Computed values

| Formula | Symmetry | System | Functional | Remark | Result | observed |
|---|---|---|---|---|---|---|
| monoclinic GaAlO$_{3}$ | P2$_{1}$, no. 4 | - | PET-MAD-S 1.6 (machine-learned potential) | - | V/N 13.8 Å3/atom | - |
| monoclinic GaAl$_{5}$P$_{6}$ | Cm, no. 8 | biaxially strained by +3% in the (100) plane, cell otherwise fixed | PBE0@PBE | - | calculated E$_{g}$ (direct) 3.156 eV | - |
| aluminium antimonide | - | - | RPBE | - | calculated E$_{g}$ (direct) 1.233 eV | smallest direct gap 2.3 eV (300 K) |
| ZrSe2 | P21/c | - | HSE03 | - | calculated E$_{g}$ (direct) 1.240 eV | ZrSe2 (P-3m1): smallest direct gap 1.61 eV |
| gallium(III) antimonide | - | +0.8% axial strain in the [001] direction | PBE+D3 | - | V/N 29.5 Å3/atom | - |
| Si3GeSn2 | P3m1 | - | GGA-PBEsol | - | V/N 25.2 Å3/atom | - |
| hexagonal CaNi$_{5}$ | P6/mmm, no. 191 | - | GGA-PBEsol | - | DOS within ~0.2 eV of E$_{F}$ 1.205 states/eV per atom; spin polarisation in the vicinity of the Fermi level -44.54 %; max. atomic spin moment m$_{s}$ 0.475 μ_B | - |
| chromium germanium tritelluride | - | two-dimensional crystal, biaxial in-plane strain ε = +2.4% | HSEsol | - | calculated band gap E$_{g}$ 1.26 eV | - |
| diyttrium triselenide | - | two-dimensional crystal | GGA-PBEsol | - | formation energy -1.82 eV per atom | - |
| trigonal NbZr$_{2}$O$_{6}$ | P$\bar{3}$m1, no. 164 | +2.4% isotropic strain within the (0001) plane | r²SCAN | - | unit cell dimension a 3.659 angstrom; cell length c 8.495 angstrom; mass per unit volume 6.261 g cm⁻³; average distance from each atom to its closest neighbor 2.156 angstrom; shortest Zr nearest-neighbour distance 2.176 angstrom; maximum first-shell Zr–neighbour separation r$_{max}$ 2.227 angstrom | - |
| trigonal BeNiO$_{2}$ | P3m1, no. 156 | - | SevenNet-0 (machine-learned potential) | without LO-TO splitting | highest optical phonon frequency at Γ 737 1/cm | - |
| titanium(IV) oxide(B) | - | biaxially strained by +3% in the (001) plane, cell otherwise fixed | SevenNet-l3i5 (machine-learned potential) | - | E$_{strained}$ − E$_{unstrained}$ 25.76 meV/atom; average in-plane stress (tensile positive) 10.22 GPa | - |